DFT results

According to r2SCAN, Fr2Tl3InCl6 [Amm2] has a lowest optical-branch frequency at the BZ center (negative for an imaginary mode) of -84.35 1/cm, a mean clamped-ion dielectric constant of 3.341 and an orientationally averaged refractive index in the long-wavelength limit of 1.828.
According to SCAN+rVV10, Au2GeSe3 [Cc] has a hole effective mass (harmonic mean over directions) of 0.716 m₀.
At the PBEsol level, Cu2Sc2STe3 [C2] shows an E_f of -0.85 eV per atom.
At the MACE-MPA-0 (machine-learned potential) level, TiFeNiSi2 [I-4m2] shows an E_f of -0.57 eV per atom.
According to PBEsol, MgIn2HfO6 [R3] has a C44 of 65.90 GPa, a maximum zone-centre vibrational frequency of the computational cell of 653.6 1/cm, a ν (Hill average) of 0.311, a longitudinal acoustic velocity (polycrystalline average) of 5.875 km/s, a transverse acoustic velocity vT in polycrystalline form of 3.074 km/s and an elastic Debye temperature θD of 446.4 K.
At the PET-OMAD-S (machine-learned potential) level, Ga2AsSb [P3m1] (remark: without LO-TO splitting) shows an ω_max(Γ) of 238 1/cm.
According to HSE06, KBiSe2 [R3m] (at 6 GPa) has a calculated band gap of 1.77 eV. As measured, KBiSe2 (R-3m) has an optical gap of 1.09 eV (at room temperature, by diffuse reflectance, on a powder).
At the RS-DDH level, Ca2InSbO6 [C2/m] (-0.8% biaxial strain in the (100) plane) shows a calculated direct gap Eg,dir of 4.913 eV. Measurements on unstrained Ca2InSbO6 (P21/c) find a band gap of 4.5 eV (powder, diffuse reflectance).